{"formula": "Hf5CN4", "sg": "C2/m", "xc": "PET-MAD-S 1.6 (machine-learned potential)", "average volume per atom [Å3/atom]": 11.8}
{"formula": "fluorite-type CrO2", "xc": "DFT-PBE", "average volume per atom [Å3/atom]": 8.7, "lab value": "CrO2 (P42/mnm): volume = 9.50 Å³/atom (diffraction)"}
{"formula": "Al6N5P", "sg": "P3m1, #156", "xc": "PET-MAD-S 1.6 (machine-learned potential)", "average volume per atom [Å3/atom]": 11.7}
{"formula": "delta-MoN", "sg": "P6_3mc, #186", "xc": "PET-OMat-S (machine-learned potential)", "average volume per atom [Å3/atom]": 10.1, "lab value": "volume = 10.01 Å³/atom (diffraction)"}
{"formula": "Mo3W4N7", "sg": "P-6m2, #187", "case": "biaxially strained by -1.2% in the (11-20) plane", "xc": "DFT-r2SCAN", "average volume per atom [Å3/atom]": 10.1}
{"formula": "B2 AlNi", "sg": "Pm-3m, #221", "case": "under uniaxial strain of -2.4% in the [001] direction", "xc": "DFT-PBEsol", "average volume per atom [Å3/atom]": 11.7, "lab value": "unstrained AlNi (Pm-3m): volume = 11.96 Å³/atom (diffraction)"}
{"formula": "ordered PbSe0.5Te0.5", "sg": "P3m1, #156", "xc": "PET-OMat-S (machine-learned potential)", "average volume per atom [Å3/atom]": 40.9}
{"formula": "TaNbP2", "sg": "P3m1", "xc": "DFT-PBE", "average volume per atom [Å3/atom]": 19.6}